DFT results

Task: estimate the r²SCAN result for AlYF6 (R-3m).
Answer: volume 22.5 Å³ per atom

Q: What does r²SCAN give for rocksalt thorium monocarbide?
A: The volume is 19.3 Å³ per atom.

Q: What does r2SCAN+rVV10 give for Al2Pt3Th (P6/mmm)?
A: The volume is 17.7 Å³ per atom.

Task: estimate the r2SCAN+rVV10 result for wurtzite ZnO (P63mc).
Answer: volume 11.7 Å³ per atom
In the lab, it shows a volume of 11.90 Å³/atom (293 K, diffraction).

Task: estimate the r2SCAN+D4 result for ordered AlSb0.5As0.5 (I-42d).
Answer: volume 25.7 Å³ per atom

Task: estimate the r²SCAN result for GaIrCa2C6 (R3m).
Answer: volume 13.8 Å³ per atom

Task: estimate the r²SCAN result for Sc3BaN (Pm-3m).
Answer: volume 21.2 Å³ per atom

Task: estimate the r²SCAN result for HfCuLa3S7 (P63).
Answer: volume 24.1 Å³ per atom

Task: estimate the r²SCAN result for ReP2 (C2/m).
Answer: volume 14.4 Å³ per atom

Task: estimate the optB86b-vdW result for GaAlPSe (R3m).
Answer: volume 22.8 Å³ per atom

Q: What does r²SCAN give for GaLi3O3 (C2221)?
A: The volume is 9.6 Å³ per atom.

Q: What does PBE+D3 give for TaTiGaO6 (P42nm)?
A: The volume is 10.8 Å³ per atom.